Simulation summary

- orthorhombic PtRuMoW (Pmmm): r2SCAN lattice constant a 3.890 Å, lattice constant b 3.897 Å, lattice constant c 3.922 Å, density 16.08 g/cm³, mean distance to the nearest neighbour 2.753 Å, mean distance from W to its 12 nearest neighbours 2.760 Å
- chalcopyrite ZnGeP2, Te dopant on a Ge site (Te_Ge), 1/8 substitution: r2SCAN lattice constant a 5.480 Å, lattice constant c 10.90 Å, mean distance from the doped site to its 4 nearest neighbours 2.661 Å, change in volume per atom 2.803 %
- orthorhombic ZnHgCd2Te4 (Amm2), Sb dopant on a Te site (Sb_Te) (next to 2 Cd and 2 Hg), 1/16 substitution: r2SCAN lattice constant a 4.499 Å, lattice constant b 9.146 Å, lattice constant c 13.01 Å, mean distance from the doped site to its 4 nearest neighbours 2.744 Å, change in volume per atom -0.303 %
- SrLaRh5As2 (P4/mmm), Gd substituting for La, 1 in 4: PBEsol lattice constant a 4.176 Å, lattice constant c 9.178 Å, mean distance from the doped site to its 12 nearest neighbours 2.919 Å, change in volume per atom -0.596 %
- InAl3N4 (Pm), C substituting for N (site 4 of 4), 25% C: r2SCAN lattice constant a 5.351 Å, lattice constant b 3.128 Å, lattice constant c 5.695 Å, mean distance from the doped site to its 4 nearest neighbours 2.046 Å, change in volume per atom 2.841 %
- tetragonal Na2H4AlO4Cl (P4/nmm): PBEsol lattice constant a 7.554 Å, lattice constant c 4.952 Å [measured: a = 7.541, c = 5.059 Å (single crystal, single-crystal X-ray diffraction)]
- rhombohedral Al7In6 (R-3m): PBEsol lattice constant a 5.565 Å, lattice constant c 30.27 Å, density 5.386 g/cm³, mean distance to the nearest neighbour 2.922 Å, shortest distance between two atoms 2.773 Å
- orthorhombic Al5Ru6Ti (Cmmm): r2SCAN lattice constant a 4.243 Å, lattice constant b 12.69 Å, lattice constant c 5.998 Å, density 8.113 g/cm³, mean distance to the nearest neighbour 2.582 Å, shortest distance between two atoms 2.571 Å
- Ti3TaAl2N2 (P3m1): r2SCAN lattice constant a 2.980 Å, lattice constant c 13.78 Å
- thortveitite-type In2Si2O7, As dopant on a Si site (As_Si), 1/8 substitution: r2SCAN lattice constant a 6.705 Å, lattice constant b 8.708 Å, lattice constant c 4.727 Å, mean distance from the doped site to its 4 nearest neighbours 1.697 Å, change in volume per atom 2.096 %
- rhombohedral GeBi2Te4 (R-3m), Hf dopant on a Bi site (Hf_Bi), 1/8 substitution: r2SCAN+rVV10 lattice constant a 4.347 Å, lattice constant c 41.51 Å, mean distance from the doped site to its 6 nearest neighbours 2.919 Å, change in volume per atom -0.532 %
- tetragonal GeSe2 (I-42d), Mo dopant on a Ge site (Mo_Ge), 1/10 substitution: HSE06 lattice constant a 6.002 Å, lattice constant c 9.667 Å, mean distance from the doped site to its 4 nearest neighbours 2.357 Å, change in volume per atom 1.244 %
- Sn2TiO4 (P42/mbc): r2SCAN lattice constant a 8.536 Å, lattice constant c 5.924 Å [measured: a = 8.492, c = 5.923 Å (X-ray diffraction)]
- Rb6Zn3PTe5 (P1), middle pair: HSE06 lattice constant a 8.940 Å, lattice constant b 8.923 Å, lattice constant c 15.87 Å, shortest distance between the two P atoms 4.294 Å
- Bi4Se3O4 (Amm2), Sn substituting for Bi (site 1 of 3), 12.5% Sn: r2SCAN lattice constant a 8.374 Å, lattice constant b 3.819 Å, lattice constant c 14.04 Å, mean distance from the doped site to its 4 nearest neighbours 2.296 Å, change in volume per atom 2.943 %
- cubic GaCoRuMn (F-43m), Al dopant on a Ga site (Al_Ga), 1/8 substitution: r2SCAN lattice constant a 5.840 Å, mean distance from the doped site to its 8 nearest neighbours 2.516 Å, change in volume per atom -0.079 %